Within HSEsol, NaFeO2 (Pna21) is found to have a spin moment per Fe atom of 3.69 μB. In the lab, NaFeO2 (Pna21) shows an ordered moment of 4.2 μB (β, for Fe, 290 K).
Within PBEsol, marcasite FeTe$_{2}$ (No. 58) is found to have a spin moment per Fe atom of 0.00 μB.
Within HSEsol, alpha-BiFeO$_{3}$ is found to have a spin moment per Fe atom of 3.90 μB. Experimentally, it has an ordered moment of 4.11 μB (rhombohedrally distorted perovskite, single crystal, for Fe).
PbFe12O19 (P63/mmc) was studied in PBE, where its spin moment per Fe atom equals 3.56 μB and its spin moment per O atom equals 0.39 μB.
Within rev-vdW-DF2, FeO (No. 225) is found to have a spin moment per Fe atom of 3.32 μB. Experimentally, it has an ordered moment of 4.03 μB (for Fe, for the composition Fe₀.₉₉O, at 8 K, by neutron diffraction, on a powder).
Within HSEsol, L10 FePt (P4/mmm) is found to have a spin moment per Fe atom of 3.48 μB and a spin moment per Pt atom of 0.36 μB. When it is measured, the ordered moment is 2.8 μB (for Fe, by neutron diffraction, on a bulk sample).
szomolnokite (FeSO$_{4}$·H$_{2}$O) (No. 15) was studied in revPBE, where its spin moment per Fe atom equals 3.38 μB.
Within PBE0, siderite (FeCO3) (R-3c) is found to have a spin moment per Fe atom of 3.50 μB. In the lab, it shows an ordered moment of 5 μB (calcite type, for Fe, neutron diffraction).